Simulation summary

GGA-PBEsol predicts that Mn7Pd9 [I4/mmm] (-1.2% biaxial strain in the (110) plane) (remark: not the ground state) has a net magnetization of 1.93 μ_B/atom. DFT-LDA predicts that Ti3Cu2In3 [P-62m] ((0001) biaxial strain, ε = +1.6%) has a net magnetization of 0.00 μ_B/atom. HSE predicts that UWB4 [Cmmm] ((001) biaxial strain, ε = +1%) (remark: doubtful) has a net magnetization of 0.30 μ_B/atom. GGA-PBEsol predicts that Fe5MnPd4 [Cmmm] has a net magnetization of 1.87 μ_B/atom. MGGAC gives MnGeSe3 [Cmcm] a net magnetization of 0.75 μ_B/atom. AM05 gives Fe2Pt3Pd2 [C2/m] (uud state) a net magnetization of 0.30 μ_B/atom. Experiment gives Fe3Pt (Pm-3m) a saturation moment per atom of 2.15 μB. PBEsol+SOC gives L12 Fe3Pt a net magnetization of 2.01 μ_B/atom. N12 predicts that KMoOsO6 [P312] has a net magnetization of 0.28 μ_B/atom.